Task: estimate the r²SCAN result for monoclinic AlCd$_2$Mg$_5$Se$_8$Tl (P2$_1$/m).
Answer: density 4.35 g/cm³ and cohesive energy 3.27 eV/atom

Q: What does r²SCAN give for tetragonal iron rhodium (FeRh) (P4/nmm)?
A: The volume is 13 Å³ per atom.
Measurements on FeRh (Pm-3m) find a volume of 13.41 Å³/atom (diffraction).

Q: What does r2SCAN+rVV10 give for trigonal Cl$_6$PbTh (P$\bar{3}$1c)?
A: The shear modulus is 8 GPa and the Young's modulus is 21 GPa.

Task: estimate the r2SCAN+rVV10 result for monoclinic IrO$_6$Sr$_3$ (P2$_1$/c).
Answer: shear modulus 49 GPa and Young's modulus 129 GPa

Task: estimate the r²SCAN result for rhombohedral GeNi$_2$Si$_3$ (R$\bar{3}$m).
Answer: formation energy -0.3 eV per atom

Q: What does HSE06 give for Ti3Te2O12 (P312)?
A: The theoretical least direct gap is 3.75 eV and the theoretical band gap with spin-orbit coupling is 3.72 eV.

Task: estimate the r2SCAN+rVV10 result for orthorhombic Bi$_2$F$_4$O (Cmcm).
Answer: exfoliation energy 34.7 meV/Å² and exfoliation energy without the dispersion term 17.9 meV/Å²

Q: What does r²SCAN give for rhombohedral O$_8$W$_3$Zn$_3$ (R$\bar{3}$m)?
A: The shear modulus is 79 GPa and the Young's modulus is 211 GPa.

Q: What does r²SCAN give for rhombohedral IrRu$_4$Si$_5$ (R$\bar{3}$m)?
A: The net magnetic moment is 0.0 μB per atom.

Q: What does revTPSS give for tetragonal BaGe$_2$PdPt (I$\bar{4}$m2)?
A: The density is 9.03 g/cm³ and the states at Fermi level is 0.63 per eV per atom.

Task: estimate the r2SCAN+rVV10 result for orthorhombic zinc tellurite (ZnTeO$_3$) (Pnma).
Answer: shear modulus 51 GPa and Young's modulus 130 GPa

Task: estimate the r2SCAN+rVV10 result for monoclinic GeH$_2$O$_3$ (P2$_1$).
Answer: volume 8 Å³ per atom

Task: estimate the r²SCAN result for orthorhombic Ba$_8$Cu$_{12}$O$_{25}$Y$_4$ (Pmmm).
Answer: volume 14 Å³ per atom

Q: What does r²SCAN give for monoclinic Cd$_2$Na$_3$O$_6$Sb (C2/m)?
A: The density is 5.64 g/cm³, the energy above competing phases is -34 meV/atom and the cohesive energy is 3.75 eV/atom.

Task: estimate the r2SCAN+rVV10 result for cubic CoGa$_2$Ir (Fm$\bar{3}$m) (spin-unpolarized).
Answer: formation energy -0.3 eV per atom

Q: What does r2SCAN+rVV10 give for the (10-1) surface of Na6Bi2O (C2/c)?
A: The surface energy is 0.4 J/m².